tetragonal MnO₆V₂ in P4₂/mnm | r2SCAN+U | highest magnetic moment on any atom: 2.77 μB | volume magnetization μ0M: 0.67 T | energy of the lowest non-ferromagnetic order relative to the ferromagnetic state: 16 meV per magnetic atom
orthorhombic AgO₄Re in Cmcm | DFT-r2SCAN | average volume per atom: 16.9 Å³/atom; vs experimental value: AgO4Re (I41/a): volume = 14.18 Å³/atom (297 K, diffraction)
monoclinic Ca₅Pd₃Sb₂ in P2₁/m, spin-restricted | r2SCAN+rVV10 | ΔEf: -0.82 eV per atom
rhombohedral AsO₃Sc in R3m | DFT-HSE06 | calculated minimum direct band gap: 5.78 eV
tetragonal AlO₆RuSr₂ in I4/mmm | DFT-r2SCAN | ΔEf: -2.61 eV per atom
quartz-type AlAsO₄ | DFT-PBE | calculated bandgap energy: 4.01 eV
monoclinic F₂GaHO in Cc | DFT-r2SCAN | magnetization M: 0.00 μB per atom
c-AsB | diffusion Monte Carlo on cohesion (with LDA's fixed nodes) | DMC cohesive energy: 4.64 eV per atom